formula & space group & theory & result & measured \\
\hline
orthorhombic SSeU & Pnma & r²SCAN & magnetisation 0.35 T & net moment 0.363 μB/atom (at 2 K, by SQUID magnetometry, on a single crystal) \\
orthorhombic Ga$_{6}$V$_{6}$Zr & Immm & r²SCAN & magnetisation 0.046 T; spin polarisation at Fermi level -13 % & - \\
tetragonal Fe$_{3}$Ni & P4/mmm & r²SCAN & magnetisation 2.27 T; spin polarisation at Fermi level -57 % & - \\
orthorhombic Cu$_{3}$F$_{8}$Sn & C222 & r2SCAN+U & magnetisation 0.066 T; spin polarisation at Fermi level -100 % & - \\